PBEsol run on Rh3TlAl2 [P4/mmm] finished: formation energy = -0.7 eV/atom
r2SCAN run on intermetallic Mn4Ni5Al3 [P3m1], (11-20) face finished: work function = 4.6 eV
PBEsol run on strontium calcium bismuth nitride SrCa2BiN [P4/mmm] finished: volume = 24 Å³/atom
r2SCAN run on magnesium gallium nitride MgGa26N27 [F-43m] finished: formation energy = -0.6 eV/atom
r²SCAN+rVV10 run on 1T-moly disulfide, (10-12) face (remark: perhaps lowered by a distortion) finished: surface energy = 0.3 J/m2
r2SCAN run on rubidium indium oxide RbInO2 [R-3m] finished: density = 6.21 g/cm³, energy above competing phases = -52 meV/atom, cohesive energy = 3.93 eV/atom
G₀W₀@r²SCAN run on aluminium antimonate (AlSbO4) [Pna2_1], gap: G0W0, wavelength: 589, thickness: 500 finished: theoretical band gap by G0W0 to which the spectrum is moved = 4.83 eV
r2SCAN run on Hf3TaVSi3N [P-31m], (0001) face finished: work function = 3.8 eV
r2SCAN run on indium gallium arsenide InGaAs2 [P-42c] finished: volume = 25 Å³/atom
r2SCAN run on triberyllium dinitride (Be3N2) [Pmma], spin-restricted finished: formation energy = -1.2 eV/atom; vs measured: Be3N2 (Ia-3): formation enthalpy = -134.7 kcal/mol (298 K)
r²SCAN+U run on NiAl2TiO6 [R3] finished: formation energy = -2.9 eV/atom
r2SCAN run on Cd2TeS [R3m] finished: shear modulus = 15 GPa, Young's modulus = 41 GPa
r2SCAN run on titanium ruthenium antimonide Ti16Ru15Sb [Fm-3m], (331) face finished: surface energy = 2.6 J/m2
r²SCAN+rVV10 run on Mg2In12Sn10PTe23 [Imm2] finished: bulk modulus = 48 GPa
r2SCAN run on WO3 [P-421m] finished: formation energy = -2.3 eV/atom; vs measured: WO3 (P21/c): formation enthalpy = -201.45 kcal/mol (298 K, yellow form)
r2SCAN run on nickel platinum silicide NiPtSi [P4/nmm], (111) face, slab: large finished: adsorption energy of H by r2SCAN = -0.42 eV, adsorption energy of S by r2SCAN = -1.36 eV, adsorption energy of H less that of S by r2SCAN = 0.94 eV
HSEsol run on samarium bismuth oxide Sm3BiO6 [Ia-3] finished: density = 7.81 g/cm³, energy above competing phases = 22 meV/atom
r²SCAN+rVV10 run on NaMg2GaTe4 [Pc] finished: volume = 34 Å³/atom
r2SCAN run on MnTi2N3 [Cm] finished: theoretical band gap = 0.0 eV
r²SCAN+rVV10 run on tin telluride Sn2Te5 [C2/m] finished: theoretical least direct gap = 0.57 eV
r2SCAN run on silver fluorophosphate (Ag2PO3F) [C2/c] finished: volume = 13 Å³/atom; vs measured: volume = 13.63 Å³/atom (293 K, diffraction)
r2SCAN run on cobalt rhodium germanide CoRhGe2 [P2_1] finished: net magnetic moment = 0.0 μB/atom
r2SCAN run on magnesium scandium zirconium nitride MgScZr3N5 [Cmmm] finished: net magnetic moment = 0.0 μB/atom
r2SCAN run on TiSi8N12 [Pm] finished: bulk modulus = 236 GPa